DFT results

Calculations on the neutral point defect Ge<sub>C</sub> (next to 4 Ge) in SnGe<sub>5</sub>C<sub>2</sub> [P1] (32 atoms/cell) with HSE06 (remark: doubtful: the average over energy may be far from the value at the Fermi level itself, and can even change the other way) yield a N(E) within ~0.4 eV of E<sub>F</sub> of 0.010 states/eV per atom.

Calculations on ThSi2-type YSi2 [I41/amd] with WC yield a N(E) within ~0.4 eV of E<sub>F</sub> of 0.457 states/eV per atom.

Calculations on the point defect C<sub>N</sub> in Nb<sub>8</sub>N [P4<sub>2</sub>/mnm] (sublattice concentration 1/4) with r2SCAN yield a N(E) within ~0.4 eV of E<sub>F</sub> of 0.897 states/eV per atom.

Calculations on the neutral point defect W<sub>Ta</sub> in TaWSSe<sub>3</sub> [P-3m1] (36 atoms/cell) with rVV10 yield a N(E) within ~0.4 eV of E<sub>F</sub> of 0.341 states/eV per atom.

Calculations on Hf<sub>2</sub>Ta<sub>2</sub>TeS<sub>3</sub>Se<sub>4</sub> [Cm] with vdW-DF3-opt2 yield a N(E) within ~0.4 eV of E<sub>F</sub> of 0.403 states/eV per atom.

With r²SCAN+SOC, we obtain for In substituting for Si in Sc3Zn4Si2 [P31m] (1 in 6) a N(E) within ~0.4 eV of E<sub>F</sub> of 0.313 states/eV per atom.

Calculations on a neutral W vacancy (site 1 of 4) in Ta2W9Mo [I4/mmm] (24-atom cell) with LDA yield a N(E) within ~0.4 eV of E<sub>F</sub> of 0.553 states/eV per atom.

With r2SCAN, we obtain for a neutral Zr vacancy (site 1 of 4) in Zr7C3N4 [C2/m] (42-atom cell) a N(E) within ~0.4 eV of E<sub>F</sub> of 0.232 states/eV per atom.

With HSE06, we obtain for Nb<sub>5</sub>Se<sub>4</sub> [I4/m] a N(E) within ~0.4 eV of E<sub>F</sub> of 0.412 states/eV per atom.

Calculations on a neutral Al-on-Ti antisite (site 1 of 2) in Ti6CuAl [P-6m2] (24-atom cell) with v2-sregTM yield a N(E) within ~0.4 eV of E<sub>F</sub> of 1.250 states/eV per atom.

With r2SCAN, we obtain for the point defect Y<sub>V</sub> in VPt<sub>3</sub> [Pm-3m] (sublattice concentration 1/8) a N(E) within ~0.4 eV of E<sub>F</sub> of 0.828 states/eV per atom, a spin polarization near the Fermi level of 56.59 % and a maximum site-projected spin moment of 1.810 μ_B.

Calculations on VMoPtNi [Pmmm] with r2SCAN yield a N(E) within ~0.4 eV of E<sub>F</sub> of 0.825 states/eV per atom.

With r²SCAN+rVV10, we obtain for Zr substituting for Nb in Nb2C [P-3m1] (1 in 18) a N(E) within ~0.4 eV of E<sub>F</sub> of 0.448 states/eV per atom.

Calculations on Mn<sub>3</sub>N<sub>2</sub> [I4/mmm] with vdW-DF2 yield a N(E) within ~0.4 eV of E<sub>F</sub> of 0.673 states/eV per atom and a maximum site-projected spin moment of 2.531 μ_B. Measurements on Mn3N2 (I4/mmm) find an ordered moment of 3.4 μB (for Mn, 11 K, neutron powder diffraction).

Calculations on Ca<sub>2</sub>Au<sub>3</sub>Al<sub>4</sub>Si<sub>2</sub> [Cmmm] with r2SCAN yield a N(E) within ~0.4 eV of E<sub>F</sub> of 0.304 states/eV per atom.

With r2SCAN, we obtain for the neutral point defect Ba<sub>Sr</sub> in BaSr<sub>2</sub>Ag<sub>6</sub> [P6/mmm] (27 atoms/cell) a N(E) within ~0.4 eV of E<sub>F</sub> of 0.384 states/eV per atom.

Calculations on the point defect Sc<sub>Nb</sub> in 2H-NbS<sub>2</sub> [P6<sub>3</sub>/mmc] (with 12.5% scandium) with HSE06+D3(BJ) (remark: doubtful: the cells may differ in a second way, such as a distortion that only some of them made, so their differences needn't come from the stated change) yield a N(E) within ~0.4 eV of E<sub>F</sub> of 0.329 states/eV per atom.

Calculations on SiGe<sub>17</sub>C<sub>2</sub> [Pm] (widely separated impurity pair) with LDA yield a N(E) within ~0.4 eV of E<sub>F</sub> of 0.085 states/eV per atom.

With PBEsol, we obtain for the point defect Na<sub>Ti</sub> (7-fold site) in Ti<sub>5</sub>Se<sub>4</sub> [I4/m] (with 20% sodium) a N(E) within ~0.4 eV of E<sub>F</sub> of 0.794 states/eV per atom.

Calculations on the point defect Ta<sub>Zr</sub> (12-fold site) in Zr<sub>5</sub>Te<sub>4</sub> [I4/m] (with 6.67% tantalum) with HSE06 yield a N(E) within ~0.4 eV of E<sub>F</sub> of 0.469 states/eV per atom.

Calculations on the point defect Sc<sub>Ca</sub> in Ca<sub>3</sub>AuSn<sub>3</sub>Ge<sub>2</sub> [P31m] (sublattice concentration 1/9) with SCAN yield a N(E) within ~0.4 eV of E<sub>F</sub> of 0.380 states/eV per atom.

With PBEsol, we obtain for a vanadium substitutional on titanium (site 1 of 2) in TiAl<sub>3</sub> [I4/mmm] (with 12.5% vanadium) a N(E) within ~0.4 eV of E<sub>F</sub> of 0.403 states/eV per atom.

With HSE03, we obtain for Nb<sub>10</sub>Sn<sub>7</sub> [P-31m] a N(E) within ~0.4 eV of E<sub>F</sub> of 0.533 states/eV per atom.

With r2SCAN, we obtain for GeSi6C6Sn [Cm] a N(E) within ~0.4 eV of E<sub>F</sub> of 0.071 states/eV per atom.

With HSE06, we obtain for Y<sub>3</sub>Cu<sub>7</sub>Zn<sub>2</sub> [C2/m] a N(E) within ~0.4 eV of E<sub>F</sub> of 0.456 states/eV per atom.

With PBEsol, we obtain for the point defect Al<sub>Si</sub> (site 3 of 3) in Ge<sub>5</sub>Si<sub>3</sub>C<sub>6</sub> [Cm] (sublattice concentration 1/9) a N(E) within ~0.4 eV of E<sub>F</sub> of 0.154 states/eV per atom.

With PBEsol, we obtain for the point defect Pb<sub>In</sub> (site 1 of 2) in Sc<sub>4</sub>NiIn<sub>3</sub> [P4/mmm] (sublattice concentration 1/12) a N(E) within ~0.4 eV of E<sub>F</sub> of 0.713 states/eV per atom, a spin polarization near the Fermi level of 7.92 % and a maximum site-projected spin moment of 0.357 μ_B.

With PBEsol, we obtain for the point defect Ta<sub>Rh</sub> in L12 NbRh<sub>3</sub> (with 16.7% tantalum) a N(E) within ~0.4 eV of E<sub>F</sub> of 0.648 states/eV per atom.

Calculations on Ba<sub>8</sub>Ir<sub>4</sub>Cu<sub>3</sub>Au [R3m] with r2SCAN yield a N(E) within ~0.4 eV of E<sub>F</sub> of 0.632 states/eV per atom and a mixing energy relative to Ba<sub>2</sub>IrCu and Ba<sub>2</sub>IrAu in the R3m structure of 0.351 meV atom⁻¹.

With PBEsol, we obtain for Ta substituting for Nb in NbRu2Pt [P4/mmm] (1 in 8) a N(E) within ~0.4 eV of E<sub>F</sub> of 0.772 states/eV per atom.

With HISS, we obtain for Ca<sub>5</sub>In [P-1] a N(E) within ~0.4 eV of E<sub>F</sub> of 0.602 states/eV per atom.

With r2SCAN, we obtain for In<sub>3</sub>Ga<sub>2</sub>PSb<sub>4</sub> [Imm2] a N(E) within ~0.4 eV of E<sub>F</sub> of 0.044 states/eV per atom.